Calculated properties

compound & space group & case & method & atomic volume [Å^3/atom] & observed \\
\hline
trigonal Fe2 Pd1 & P-3m1 & - & PET-OMat-S (machine-learned potential) & 13 & - \\
gamma''-iron mononitride & - & uniaxial strain ε = -1.6% along [110] & GGA-PBEsol & 9 & unstrained FeN (F-43m): volume 9.99 Å³/atom (diffraction) \\
Si & Ia-3 & - & MACE-MPA-0 (machine-learned potential) & 18 & volume 18.26 Å³/atom (diffraction) \\
RuPtAgAl & F-43m & - & r²SCAN & 15 & - \\
tetragonal Al2 O6 Sr1 Ti1 & P4/mmm & - & rigid-ion Morse (force field) & 10 & - \\
tetragonal S4 Ti1 Zr1 & P-4m2 & external pressure of 6 GPa & PET-OMat-S (machine-learned potential) & 19 & - \\
orthorhombic Br3 Cl3 Cs2 Pb2 & Pmmm & uniaxial strain ε = +1.6% along [010] & SevenNet-0 (machine-learned potential) & 41 & - \\
L12 YIn3 & - & - & PET-OMAD-S (machine-learned potential) & 24 & volume 24.33 Å³/atom (diffraction) \\
monoclinic C1 Si3 Sn4 & Pm & - & revTPSS & 21 & - \\
trigonal Al1 C1 Ga1 O1 & P3m1 & external pressure of 5 GPa & PET-OMat-S (machine-learned potential) & 12 & - \\
monoclinic silver diphosphide (AgP2) & P2_1/c & - & GGA-PBE & 19 & volume 18.76 Å³/atom (diffraction) \\
monoclinic K2 Se5 Sn2 & C2/c & external pressure of 1.5 GPa & r²SCAN & 29 & - \\